Relaxed structures from a DFT study of Fe on Li's site in LiTaO3 (R3c)

They can include metastable forms and reference structures, such as a clean host or a free molecule. Learned potentials proposed many of the starting structures, and made any amorphous part.

A periodic cell (FeLi15O48Ta16, charge +3, net moment 4 μB), relaxed in DD-RSH-CAM with forces of up to 0.16 eV/Å left:
80
Lattice="5.1374 -8.8982 0 -5.1374 -8.8982 0 -5.1374 -2.9661 -9.201" pbc="T T T"
Li -2.634 -16.302 -9.19
Li -7.662 -16.187 -9.188
Li -5.135 -11.929 -9.182
Fe -10.172 -11.851 -9.102
Ta -2.717 -10.219 -8.609
Ta -5.125 -14.844 -8.465
Ta -7.601 -10.347 -8.482
Ta -5.186 -6.029 -8.511
O -4.233 -19.596 -7.609
O -4.645 -4.299 -7.602
O -4.116 -16.133 -7.508
O -6.767 -15.081 -7.527
O -1.645 -15.068 -7.515
O -4.539 -13.31 -7.502
O -6.682 -11.679 -7.509
O -1.635 -11.728 -7.458
O -4.177 -10.61 -7.519
O -7.087 -8.867 -7.485
O -1.966 -8.873 -7.509
O -4.137 -7.179 -7.493
Li -5.146 -17.817 -6.976
Li -7.62 -13.378 -6.973
Li -2.648 -13.454 -6.852
Li -5.134 -8.896 -6.754
Ta -2.572 -16.326 -6.159
Ta -5.111 -11.878 -6.162
Ta -2.556 -7.4 -6.16
Ta 0.076 -11.895 -6.049
O -3.589 -17.605 -5.194
O -3.163 -14.775 -5.212
O -6.128 -13.15 -5.175
O -3.473 -12.11 -5.218
O -0.622 -10.352 -5.237
O -5.717 -10.334 -5.232
O -3.587 -8.685 -5.22
O -6.083 -7.655 -5.212
O -0.941 -7.638 -5.193
O -3.161 -5.853 -5.22
O -3.451 -3.142 -5.16
O -0.941 -13.18 -5.147
Li -5.113 -14.83 -4.709
Li -2.61 -10.382 -4.626
Li -7.641 -10.311 -4.578
Li -5.1 -5.997 -4.603
Ta -2.56 -13.386 -3.867
Ta -5.126 -8.91 -3.881
Ta -0.021 -8.887 -3.888
Ta -2.537 -4.434 -3.867
O -1.631 -18.05 -2.944
O -1.574 -14.665 -2.864
O -4.203 -13.581 -2.916
O 0.964 -13.59 -2.886
O -1.95 -11.844 -2.891
O -4.112 -10.198 -2.924
O 1.011 -10.174 -2.891
O -1.627 -9.132 -2.902
O -4.538 -7.377 -2.905
O 0.604 -7.37 -2.899
O -1.573 -5.765 -2.889
O -1.937 -2.935 -2.858
Li -2.562 -16.365 -2.502
Li -5.108 -11.845 -2.393
Li -2.621 -7.459 -2.348
Li 0.013 -11.87 -2.247
Ta -0.055 -5.923 -1.671
Ta 0.046 -14.802 -1.6
Ta -2.535 -10.447 -1.622
Ta 2.521 -10.358 -1.603
O -0.6 -13.319 -0.611
O -3.612 -11.635 -0.599
O 1.563 -11.648 -0.599
O -0.955 -10.621 -0.601
O -3.267 -8.864 -0.623
O 1.965 -8.806 -0.631
O -0.999 -7.227 -0.603
O -3.508 -6.179 -0.595
O 1.62 -6.058 -0.62
O -0.641 -4.377 -0.636
O -0.924 -1.532 -0.555
O -0.921 -16.237 -0.525

A periodic cell (FeLi15O48Ta16, net moment 3 μB), relaxed in DD-RSH-CAM with forces of up to 0.19 eV/Å left:
80
Lattice="5.1374 -8.8982 0 -5.1374 -8.8982 0 -5.1374 -2.9661 -9.201" pbc="T T T"
Li -7.692 -16.297 -9.192
Li -2.575 -16.33 -9.167
Li -5.144 -11.872 -9.192
Fe -5.06 -2.987 -9.095
Ta -5.141 -14.827 -8.476
Ta -7.663 -10.395 -8.513
Ta -2.608 -10.347 -8.491
Ta -5.137 -5.993 -8.499
O -1.532 -11.672 -7.573
O -4.222 -19.5 -7.464
O -4.13 -16.103 -7.507
O -6.77 -15.064 -7.519
O -1.625 -15.047 -7.513
O -4.526 -13.295 -7.524
O -6.684 -11.692 -7.509
O -4.192 -10.603 -7.511
O -1.95 -8.854 -7.513
O -7.124 -8.823 -7.462
O -4.127 -7.246 -7.509
O -4.541 -4.418 -7.525
Li -5.123 -17.778 -6.881
Li -2.559 -13.351 -6.889
Li -5.167 -8.905 -6.879
Li -2.569 -4.462 -6.881
Ta -2.54 -16.332 -6.202
Ta -5.146 -11.872 -6.177
Ta 0.03 -11.827 -6.164
Ta -2.566 -7.42 -6.174
O -3.591 -17.585 -5.187
O -3.19 -14.776 -5.211
O -6.145 -13.163 -5.204
O -1.02 -13.147 -5.207
O -3.513 -12.088 -5.225
O -5.745 -10.335 -5.221
O -0.643 -10.331 -5.184
O -3.575 -8.704 -5.209
O -6.067 -7.634 -5.197
O -0.942 -7.637 -5.209
O -3.175 -5.882 -5.224
O -3.495 -3.197 -5.203
Li -2.563 -19.265 -4.604
Li -5.117 -14.834 -4.59
Li -2.579 -10.39 -4.593
Li -5.132 -5.92 -4.609
Ta -2.566 -13.38 -3.922
Ta -5.14 -8.893 -3.881
Ta -0.002 -8.901 -3.896
Ta -2.56 -4.452 -3.874
O -1.626 -18.03 -2.919
O -1.549 -14.639 -2.912
O -4.195 -13.569 -2.917
O 0.943 -13.576 -2.917
O -1.962 -11.827 -2.92
O -4.128 -10.191 -2.918
O 1.015 -10.196 -2.914
O -1.624 -9.124 -2.906
O -4.521 -7.374 -2.91
O 0.606 -7.374 -2.897
O -1.558 -5.744 -2.904
O -1.956 -2.926 -2.914
Li -2.572 -16.318 -2.317
Li -5.134 -11.872 -2.303
Li -0.004 -11.87 -2.302
Li -2.568 -7.435 -2.279
Ta 0.009 -14.813 -1.594
Ta -2.544 -10.426 -1.63
Ta 2.538 -10.381 -1.594
Ta 0.019 -5.936 -1.611
O -3.191 -8.858 -0.664
O -0.998 -16.132 -0.626
O -0.608 -13.3 -0.62
O -3.59 -11.668 -0.602
O 1.553 -11.67 -0.614
O -0.945 -10.612 -0.617
O 1.958 -8.848 -0.625
O -0.962 -7.186 -0.58
O -3.513 -6.168 -0.616
O 1.658 -6.15 -0.617
O -0.62 -4.401 -0.61
O -0.952 -1.708 -0.623
